Simulation summary

formula; space group; system; method; remark; result; experimental value
Mn3IrO; P-4m2; -; GGA-PBE; -; "mean density of states in a window of roughly ±0.4 eV centred on EF 0.638 states/eV per atom; spin polarization near EF -3.29 %; highest spin moment of any atom 3.567 μ_B"; -
β-Fe2PO5; I41/amd; -1% uniaxial strain along [110]; GGA-PBEsol; -; "mean density of states in a window of roughly ±0.4 eV centred on EF 0.519 states/eV per atom; highest spin moment of any atom 3.531 μ_B; strain energy per atom 0.624 meV atom⁻¹; applied uniaxial stress (σ > 0 for tension) -1.948 GPa"; unstrained Fe2PO5 (Pnma): ordered moment = 4.22 μB (for Fe, the larger of two iron sites, at 12.1 K)
TaNb5N6; P3m1; -; GGA-PBEsol; -; mean density of states in a window of roughly ±0.4 eV centred on EF 0.335 states/eV per atom; -
Cu2SSe; P3m1; -0.5% axial strain in the [11-20] direction; rev-vdW-DF2; -; "mean density of states in a window of roughly ±0.4 eV centred on EF 0.331 states/eV per atom; strain energy per atom 0.108 meV atom⁻¹; applied uniaxial stress (σ > 0 for tension) -0.328 GPa"; -
Fe2CaS4; I41/amd; -; GGA-PBE; doubtful: the average over energy may be far from the value at the Fermi level itself, and can even change the other way; mean density of states in a window of roughly ±0.4 eV centred on EF 0.659 states/eV per atom; -
TaSiC2; P3m1; -; RPBE; -; mean density of states in a window of roughly ±0.4 eV centred on EF 0.354 states/eV per atom; -
W3N8; Cmmm; biaxially strained by -0.5% in the (100) plane; SCAN; -; mean density of states in a window of roughly ±0.4 eV centred on EF 0.742 states/eV per atom; -
W4Ta2HfN7; C2/m; with the lattice vectors of HfTa2Nb4N7; r2SCAN meta-GGA; -; mean density of states in a window of roughly ±0.4 eV centred on EF 0.280 states/eV per atom; -